Computed values

* Co2Ni2Cu (R3m, No. 160): DFT (LDA) formation energy 0.04 eV/atom
* AlB5P6 (Amm2, No. 38), external pressure of 1.5 GPa: PBE+D3(BJ) lattice constant a 6.545 Å, lattice constant b 3.268 Å, lattice constant c 17.47 Å, density 2.372 g/cm³, mean distance to the nearest neighbour 1.878 Å, shortest distance from B to its first shell of neighbours 1.781 Å
* W4Se5S3 (Cm), -2.4% biaxial strain in the (100) plane: PBE+D3(BJ) volume 18.2 Å³/atom
* GaAl2BAs4 (Cm, No. 8): HSE06@PBE theoretical band gap 0.93 eV
* CdZn4S3Se2 (R3m, No. 160): DFT-r2SCAN formation energy -0.87 eV/atom
* hexagonal InN: PBEsol+D3(BJ) (remark: without LO-TO splitting) highest zone-center phonon 568 cm-1 [experiment: InN (F-43m): highest zone-centre phonon 457 cm⁻¹ (film, Raman scattering)]
* ordered WS1.25Se0.75 (Pm, No. 6), Pm site ordering, fraction of unlike pairs = 54%: PBE+D3(BJ) density 8.531 g/cm³, mean distance to the nearest neighbour 2.438 Å, lattice constant a 5.532 Å, lattice constant b 3.199 Å, lattice constant c 12.46 Å, β of the conventional cell 90.46 °
* LaTi2BiO6 (R32, No. 155): DFT-PBEsol density of states within about 0.2 eV of the Fermi level 0.406 states/eV per atom
* Ti3AgS3 (P63/mmc, No. 194): PET-MAD-S 1.6 (machine-learned potential) lowest optical phonon at the zone centre (negative if imaginary) -64.55 cm⁻¹
* Li2Ti7Cr2O19 (C2/m): PBE+U largest spin moment on one atom 2.220 μB
* trigonal Te, -1.5% biaxial strain parallel to (11-20): PET-MAD-S 1.6+D3(BJ) (machine-learned potential) lowest optical phonon at the zone centre (negative if imaginary) 86.96 cm⁻¹
* ThPt2Si2 (P4/nmm), -3% biaxial strain in the (001) plane: CHGNet 0.3.0 (machine-learned potential) (remark: without LO-TO splitting) highest zone-center phonon 282 cm-1